| Formula | Space group | Method | Result | experiment |
|---|---|---|---|---|
| SrEuCu2Se2F2 | P4mm | r²SCAN | magnetisation μ_0M 0.57 T | - |
| Ba2CdNpS5 | Cmc21 | r2SCAN+rVV10 | magnetisation μ_0M 0.15 T | - |
| Cs2CuCl4 | Pnma | r2SCAN+rVV10 | magnetisation μ_0M 0.026 T | Cs2CuCl4 (I4/mmm): saturation moment per atom 0.1457 μB (along c, 2 K, magnetometry) |
| RbRa₄F₁₀ (rubidium radium fluoride) | I4/mmm | r²SCAN | magnetisation μ_0M 0.035 T; Fermi-level spin polarization -100 % | - |
| Ag2 Ba1 Eu1 F2 S2 | P4mm | r²SCAN | magnetisation μ_0M 0.51 T; Fermi-level spin polarization 87 % | - |
| Y₆RhAs₂ (yttrium rhodium arsenide) | P-62m | r2SCAN+rVV10 | magnetisation μ_0M 0.19 T; Fermi-level spin polarization 35 % | - |
| intermetallic Ti₅WCo₄ | P4/mmm | r²SCAN | magnetisation μ_0M 0.25 T; Fermi-level spin polarization 40 % | - |
| K3AmO4 | P2/c | r²SCAN | magnetisation μ_0M 0.33 T | - |
| intermetallic Sc₄Co₃Ga | P4/mmm | r²SCAN | magnetisation μ_0M 0.19 T; Fermi-level spin polarization 24 % | - |
| Ni9Cu2Zn | P4/mmm | r²SCAN | magnetisation μ_0M 0.44 T; Fermi-level spin polarization -54 % | - |
| intermetallic Y₆NiIr₅ | Cmmm | r²SCAN | magnetisation μ_0M 0.038 T; Fermi-level spin polarization 24 % | - |
| intermetallic TaRuRhAl | F-43m | r²SCAN | magnetisation μ_0M 0.14 T; Fermi-level spin polarization 31 % | - |
| RbPbNpCl₆ (rubidium lead neptunium chloride) | P-31c | r2SCAN+rVV10 | magnetisation μ_0M 0.15 T | - |
| B2 O6 U1 Yb1 | R-3 | r2SCAN+U | magnetisation μ_0M 0.19 T; Fermi-level spin polarization 100 % | - |
| C₁₁H₉CuN₂O₆P | P-1 | r2SCAN+rVV10 | magnetisation μ_0M 0.040 T | - |
| intermetallic CoNi₃Pt₄ | I4/mmm | r²SCAN | magnetisation μ_0M 0.72 T; Fermi-level spin polarization -63 % | - |
| V2FeCo9 | P4/mmm | r²SCAN | magnetisation μ_0M 1.10 T; Fermi-level spin polarization -86 % | - |
| ThPa₂Pu₃P₆ (thorium protactinium plutonium phosphide) | C2/m | r²SCAN | magnetisation μ_0M 0.66 T; Fermi-level spin polarization -23 % | - |
| intermetallic MgCoIn₂ | Cmcm | r²SCAN | magnetisation μ_0M 0.15 T; Fermi-level spin polarization 5 % | - |
| La8Bi5Se | I-4 | r2SCAN+rVV10 | magnetisation μ_0M 0.058 T; Fermi-level spin polarization -21 % | - |
| La₃CoTe (lanthanum cobalt telluride) | P6₃/m | r2SCAN+rVV10 | magnetisation μ_0M 0.23 T; Fermi-level spin polarization -25 % | - |
| C₂₀H₁₈N₄NiO₆ | P-1 | r2SCAN+rVV10 | magnetisation μ_0M 0.054 T | - |
| LiPa₄O₁₀ (lithium protactinium oxide) | I4/m | r²SCAN | magnetisation μ_0M 0.060 T; Fermi-level spin polarization 88 % | - |
| Na2MnAuBr6 | P1 | r2SCAN+U+rVV10 | magnetisation μ_0M 0.17 T | - |